DFT results

orthorhombic WMoRhAg (Pmmm, #47); DFT-LDA; cell volume per atom: 14.7 Å^3/atom
trigonal Os3As2 (P-3m1, #164); DFT (PBEsol); cell volume per atom: 15.3 Å^3/atom
hexagonal ZrP (P6_3/mmc, #194); r2SCAN meta-GGA; cell volume per atom: 18.7 Å^3/atom [experiment: ZrP (Fm-3m): volume = 18.30 Å³/atom (diffraction)]
rhombohedral Na2TaBiO6 (R3, #146); MACE-MPA-0 (machine-learned potential); cell volume per atom: 13.0 Å^3/atom
orthorhombic HfSn2GeO8 (Imm2, #44); r2SCAN meta-GGA; cell volume per atom: 11.5 Å^3/atom
orthorhombic V5Al (Cmmm, #65); vdW-DF-cx; cell volume per atom: 13.5 Å^3/atom
monoclinic BaCaSn2Te4 (P2/m, #10); r2SCAN meta-GGA; cell volume per atom: 35.7 Å^3/atom
Zr2Zn3Ge (Pmm2); DFT-LDA; cell volume per atom: 16.2 Å^3/atom
triclinic AlPS3Se (P1, #1); r2SCAN+rVV10; cell volume per atom: 23.1 Å^3/atom
monoclinic V4Mo2N3 (C2, #5); DFT-LDA; cell volume per atom: 10.6 Å^3/atom
Cu2CdSnSTe3 (Cm); DFT (PBEsol); cell volume per atom: 27.0 Å^3/atom
AlRh2NiC (P4/mmm); SCAN+rVV10; cell volume per atom: 11.9 Å^3/atom
monoclinic KRbTl2O2 (Cm, #8); MACE-MPA-0 (machine-learned potential); cell volume per atom: 25.7 Å^3/atom
In2Al4N3Sb3 (P3m1); HISS; cell volume per atom: 20.2 Å^3/atom
tetragonal NaLiGa2Te4 (I-4, #82); r2SCAN meta-GGA; cell volume per atom: 32.4 Å^3/atom
PtAl3 (P63/mmc); PET-OMat-S (machine-learned potential); cell volume per atom: 16.4 Å^3/atom
monoclinic ScPO4 (P2/c, #13); r2SCAN meta-GGA; cell volume per atom: 9.3 Å^3/atom [experiment: ScPO4 (I41/amd): volume = 10.50 Å³/atom (diffraction)]
A15 V3Ni; BEEF-vdW; cell volume per atom: 12.8 Å^3/atom
tetragonal Sn4C3Ge (I-42m, #121); PET-MAD-S 1.6 (machine-learned potential); cell volume per atom: 18.7 Å^3/atom
orthorhombic MoCo2B4 (Immm, #71); BEEF-vdW; cell volume per atom: 8.3 Å^3/atom [experiment: volume = 8.34 Å³/atom (diffraction)]
cubic LuWF6 (Fm-3m, #225); vdW-DF-cx; cell volume per atom: 18.3 Å^3/atom
rhombohedral ZnPtH6 (R-3, #148); SevenNet-l3i5 (machine-learned potential); cell volume per atom: 10.1 Å^3/atom
monoclinic HfTiGeSi3 (C2, #5); DFT-LDA; cell volume per atom: 14.9 Å^3/atom
CdHg3O4 (Pm), +2% biaxial strain in the (010) plane; optB86b-vdW; cell volume per atom: 15.9 Å^3/atom
monoclinic Cs2Cd2SSe2 (C2/m, #12), +1% isotropic strain within the (100) plane; r2SCAN meta-GGA; cell volume per atom: 34.3 Å^3/atom
hexagonal Hf2NS (P6_3/mmc, #194); revTPSS; cell volume per atom: 14.2 Å^3/atom
orthorhombic VHfTaC3 (Imm2, #44); HSEsol; cell volume per atom: 10.6 Å^3/atom
tetragonal Nb2RuNi (P4/mmm, #123); MS-PBEl; cell volume per atom: 14.8 Å^3/atom
tetragonal CsN3 (P4/mmm, #123); WC; cell volume per atom: 22.2 Å^3/atom
tetragonal ZrZnGa2 (P4/mmm, #123); DFT (PBEsol); cell volume per atom: 16.2 Å^3/atom
gamma-CsPbI3 (Pnma), -0.5% biaxial strain in the (001) plane; HSE06 hybrid DFT; cell volume per atom: 47.2 Å^3/atom [experiment: unstrained CsPbI3 (Pnma): volume = 44.39 Å³/atom (293 K, diffraction)]
cubic RuPdAs (F-43m, #216); optB86b-vdW; cell volume per atom: 15.9 Å^3/atom